Within MACE-MPA-0 (machine-learned potential), CoCu3 in #139 is found to have a cell volume per atom of 11.8 Å³ per atom.
PdAl2 in Fm-3m was studied in DFT (PBEsol), where its cell volume per atom equals 17.1 Å³ per atom.
When Nb3Tl (Pm-3n) is measured, the volume is 18.58 Å³/atom (diffraction). Nb3Tl in Pm-3n was studied in DFT (PBEsol), where its cell volume per atom equals 18.4 Å³ per atom.
Measurements on CuInTe2 (I-42d) find a volume of 29.33 Å³/atom (diffraction). Within DFT (PBEsol), copper indium ditelluride in #31 is found to have a cell volume per atom of 29.6 Å³ per atom.
Within r2SCAN meta-GGA, AuAl in P21/m is found to have a cell volume per atom of 17.1 Å³ per atom.
CrMoP2 in P-6m2 (2 + 2 superlattice) was studied in r2SCAN-L, where its cell volume per atom equals 13.5 Å³ per atom.
Sr6SeTeS4 in #5 was studied in PET-OMat-S (machine-learned potential), where its cell volume per atom equals 30.1 Å³ per atom.
Within HSE06 hybrid DFT, IrAl2 in #225 is found to have a cell volume per atom of 16.7 Å³ per atom.
As measured, ScVO4 (I41/amd) has a volume of 11.72 Å³/atom (diffraction). zircon-type scandium orthovanadate in #141 was studied in DFT (PBEsol), where its cell volume per atom equals 11.7 Å³ per atom.
Within vdW-DF3-opt2, Hg5ZnSe2Te4 in #156 is found to have a cell volume per atom of 32.6 Å³ per atom.
Within PET-OMat-S (machine-learned potential), Cs2BiSbTe4 in #6 (2/2 superlattice) is found to have a cell volume per atom of 41.5 Å³ per atom.
Within DFT (PBEsol), Mo2IrCo in #123 is found to have a cell volume per atom of 13.6 Å³ per atom.